GW (G0W0@PBE) predicts that InB3N4 (space group No. 215) ((001)-plane biaxial strain: +1.5%) has a theoretical energy band gap of 4.27 eV.

rSCAN predicts that ZnTe (space group F-43m) has a theoretical energy band gap of 1.82 eV. In the lab, it shows a band gap of 2.28 eV (zincblende, 300 K).

DFT (PBE) gives PtTe (space group No. 187) (lattice fixed to that of ZrTe) a theoretical energy band gap of 0.00 eV. In experiments on unstrained PtTe (R-3m), the band gap is 0 eV (a metal, no gap).

WC gives AlSc2N3 (space group No. 139) a theoretical energy band gap of 0.21 eV.

HSE06@PBE gives α-beryllium sulphate a theoretical energy band gap of 9.07 eV.

hybrid DFT (HSE06) predicts that elemental silicon (under 4.5 GPa pressure) has a theoretical energy band gap of 1.10 eV. As measured, Si (diamond structure, Fd-3m) at ambient pressure has a band gap of 1.1 eV (0 K).

HSE06@PBE predicts that B1 caesium fluoride has a theoretical energy band gap of 7.49 eV. Experiment gives it a band gap of 10.0 eV.

HSE06@PBE predicts that wurtzite GaN (space group P63mc) (at 12 GPa) has a theoretical energy band gap of 3.66 eV. As measured, GaN (wurtzite, P63mc) at ambient pressure has a band gap of 3.4 eV (optical).

DFT (LDA) predicts that β-NiZn (space group Pm-3m) (on the lattice of NiAl) has a theoretical energy band gap of 0.00 eV.

PBE0@PBE gives LiBaF3 (space group Pm-3m) a theoretical energy band gap of 9.68 eV. Experiment gives LiBaF3 (Pm-3m) an optical gap of 10.08 eV (single crystal, VUV absorption edge).

vdW-DF gives NiSi2 (space group Fm-3m) (-2.25% uniaxial strain along [001]) a theoretical energy band gap of 0.00 eV.

hybrid DFT (HSE06) gives rock salt caesium chloride (space group No. 225) a theoretical energy band gap of 6.20 eV. In experiments on CsCl (CsCl type, Pm-3m), the band gap is 8.3 eV (mostly low-temperature values).

DFT (PBEsol) predicts that HfSiC2 (space group No. 160) ((0001)-plane biaxial strain: -0.5%) has a theoretical energy band gap of 1.16 eV.

GW (G0W0@PBE) gives rock-salt RbBr (space group Fm-3m) (at 3 GPa) a theoretical energy band gap of 7.10 eV. In experiments on RbBr (Fm-3m) at ambient pressure, the band gap is 7.2 eV.

mBJ gives aluminium nitride a theoretical energy band gap of 5.33 eV. In the lab, it shows a band gap of 6.28 eV.

DFT (r2SCAN) predicts that TiWCSi (space group No. 25) has a theoretical energy band gap of 0.00 eV.

DFT (PBEsol) gives ZnKAs (space group No. 194) (+1.5% uniaxial deformation along [0001]) a theoretical energy band gap of 0.35 eV.

DFT (PBEsol) gives beta-cristobalite SiO2 (space group I-42d) (-1.5% biaxial strain in the (001) plane) a theoretical energy band gap of 5.90 eV. When unstrained SiO2 (amorphous) is measured, the band gap is 8.8 eV (photoconductivity threshold taken as the gap).

GW (G0W0@PBE) gives fluorite calcium difluoride a theoretical energy band gap of 10.60 eV. Experimentally, it has a band gap of 12.0 eV.

DFT (PBE) predicts that antifluorite dilithium selenide (space group No. 225) (uniaxial strain ∥ [111]: +2%, transverse dimensions constant) has a theoretical energy band gap of 2.97 eV.

r2SCAN0 gives SnSi3 (space group No. 42) ((001)-plane biaxial strain: +0.5%) a theoretical energy band gap of 1.36 eV.

DFT (LDA) gives Ga3PN2 (space group No. 119) a theoretical energy band gap of 0.00 eV.

GW (G0W0@PBE) gives antifluorite dirubidium telluride (space group No. 225) a theoretical energy band gap of 3.40 eV. When Rb2Te (phase not stated) is measured, the band gap is 3.3 eV.

DFT (PBEsol) gives palladium ((001)-plane biaxial strain: +1.5%) a theoretical energy band gap of 0.00 eV. As measured, unstrained Pd (Fm-3m) has a band gap of 0 eV (a metal, no gap).